Calculated properties

Calculations on monoclinic KSc2CuO4 (C2/m) with HSE03 yield a computed band gap Eg of 3.93 eV. Calculations on ZnMn3Te4 (P-3m1) with PBE yield a density of states within about 0.2 eV of the Fermi energy of 0.618 states/eV per atom, a spin polarisation near the Fermi level of -2.73 % and a maximum local spin moment of 3.750 μ_B. Calculations on hexagonal AgCuN (P6_3/mmc) (starting from the P63/mmc structure) with PET-OMAD-S (machine-learned potential) yield a formation enthalpy of 0.75 eV atom⁻¹. With RPBE, we obtain for rhombohedral CrMoC2 (R-3m) (remark: doubtful: it includes the strain energy of another functional's geometry) a formation enthalpy of 0.10 eV atom⁻¹. Calculations on rhombohedral ordered Sn0.3Si0.7 (R3m) with LDA (remark: without LO-TO splitting) yield a highest-frequency Γ mode without LO–TO splitting of 484 cm⁻¹. With PBE, we obtain for hexagonal CrNiAg4 (P6_222) a unit cell dimension a of 4.964 Å and a cell parameter along the c axis of 14.30 Å. With GW (G0W0 from LDA), we obtain for tetragonal SrMgS2 (P4/mmm) a computed band gap Eg of 2.86 eV. Calculations on cubic AuInCr4Te8 (F-43m) with r2SCAN (remark: doubtful: it includes the strain energy of another functional's geometry) yield a formation enthalpy of -0.41 eV atom⁻¹. Calculations on trigonal HfZrSnS6 (P3m1) ((0001)-plane biaxial strain: +2%, cell clamped out of plane) with GLLB-SC yield a computed band gap Eg of 1.86 eV. With r2SCAN, we obtain for rhombohedral Mg2TiSiO6 (R3) an effective mass of electrons of 2.43 m₀. Calculations on MoNiGeSi (P21/m) with PET-OMat-S (machine-learned potential) yield a softest optical mode frequency at q = 0 (negative if unstable) of 86.90 cm⁻¹. With PBEsol, we obtain for orthorhombic BaPb (Cmcm) a formation enthalpy of -0.62 eV atom⁻¹. In experiments on BaPb (Cmcm), the formation enthalpy is -150 kJ/mol. With GFN1-xTB (tight binding), we obtain for trigonal WSSe (P-3m1) a computed direct band gap of 2.042 eV. When WSSe (alloy, P63/mmc) is measured, the optical gap is 1.77 eV (1 layer, micro-photoluminescence peak). With PBE, we obtain for LaTaO4 (Cmc21) a volume of 14.1 Å³ per atom. When LaTaO4 (Cmc21) is measured, the volume is 13.61 Å³/atom (diffraction). Calculations on tetragonal CrNi6Al (P4/mmm) with MACE-MPA-0 (machine-learned potential) yield a Voigt–Reuss–Hill shear modulus of 99.73 GPa, a VRH Young's modulus of 253.4 GPa, a C11 of 351.2 GPa, a C12 of 72.47 GPa, a C13 of 140.7 GPa and a C33 of 249.9 GPa. Calculations on trigonal ZrPtS4 (P3m1) with PBE+D3(BJ) (remark: doubtful) yield a relative permittivity εr (electronic contribution, averaged over directions) of 11.99 and a directionally averaged long-wavelength refractive index of 3.463.